Computed values

compound  space group  system  functional  remark  theoretical VBM–CBM gap [eV]  experiment
alpha-Na$_2$PtO$_3$  C2/c  -  hybrid DFT (HSE06)  -  3.2  -
orthorhombic TaPd$_5$  Cmmm  -  DFT (r2SCAN)  -  0.0  -
tetragonal ordered ZnTe$_{0.8}$Se$_{0.2}$  I-4  -  DD-r2SCANH with spin-orbit coupling  -  2.2  -
triclinic Ba$_5$W$_2$N$_7$  P-1  -  TASK  -  1.8  -
orthorhombic CuZn$_3$InS$_5$  C222$_1$  -  r2SCAN+rVV10  -  1.4  -
triclinic RbAgNb$_4$P$_2$S$_{20}$  P1  start: r²SCAN  GW (G0W0 from r2SCAN)  -  2.7  -
orthorhombic Li$_3$La$_2$Ni$_2$  Cmmm  -  DFT (r2SCAN)  -  0.0  -
monoclinic SrAlRuO$_5$  C2/c  -  hybrid DFT (HSE06)  -  2.4  -
orthorhombic Y$_2$NiGe$_6$  Amm2  -  DFT (r2SCAN)  -  0.0  -
rhombohedral ordered Ba$_{0.2}$Sr$_{0.8}$O  R-3m  -  hybrid DFT (HSE06)  -  4.2  -
CdI2-type hafnium disulfide  -  -  HSE06+D3  -  1.6  band gap 1.99 eV (1T, CdI2-type, 300 K, optical absorption)
tetragonal ordered Mg$_{0.5}$Hg$_{0.25}$Cd$_{0.25}$Se  I-42m  -  an optimally tuned hybrid with spin-orbit coupling  -  2.5  -
trigonal Mg$_4$Mo$_2$O$_9$  P-3c1  -  hybrid DFT (HSE06)  -  1.5  -
NaGaGe$_2$O$_6$ clinopyroxene  -  -  HSE06 with spin-orbit coupling  -  4.8  -
triclinic TlBi$_{25}$O$_{39}$  P1  -  hybrid DFT (HSE06)  -  3.3  -
In3AlN4  Cm  -  hybrid DFT (HSE06)  -  1.5  -
Tl$_2$Pt$_2$O$_7$ pyrochlore  -  -  DFT (r2SCAN)  -  1.0  -
orthorhombic La$_7$Sn$_3$N$_2$  Cmmm  -  DFT (r2SCAN)  -  0.0  -
tetragonal thallium perrhenate  I4$_1$/a  -  an optimally tuned hybrid with spin-orbit coupling  -  5.5  -
Ti(SeO3)2  P21/c  -  hybrid DFT (HSE06)  -  4.3  -
cubic magnesium orthosilicate  Fd-3m  -  hybrid DFT (HSE06)  -  7.0  Mg2SiO4 (forsterite, Pnma): band gap 8.7 eV (300 K, normal-incidence specular reflectance)
orthorhombic DyScS$_3$  Pnma  -  hybrid DFT (HSE06)  4f levels left out  2.7  -
orthorhombic TiSnTe$_4$  Cmc2$_1$  -  HSE06+D3  -  0.4  -
monoclinic AgCuIn$_2$Te$_2$Se$_2$  C2  -  hybrid DFT (HSE06)  -  0.8  -
triclinic Mn$_3$(SeO$_3$)$_4$  P-1  -  r2SCAN+U+rVV10  -  0.7  -
half-Heusler CaAuBi  -  -  r2SCAN+rVV10  -  0.0  -
monoclinic SrTcN$_3$  C2/c  -  DFT (r2SCAN)  -  1.9  -
rhombohedral Fe$_3$O$_2$(O$_2$)$_3$  R-3  -  r2SCAN+U  -  0.1  -
Tl2TiO3  Pnma  -  hybrid DFT (HSE06)  -  2.9  -
tetragonal Sr$_2$Sc$_2$Sn$_2$O  I4/mmm  -  hybrid DFT (HSE06)  -  0.0  -
orthorhombic ScSbTe$_3$  Pnma  -  DD-RSH-CAM with spin-orbit coupling  -  1.0  -
Ti3NbIr2  P4mm  -  DFT (r2SCAN)  -  0.0  -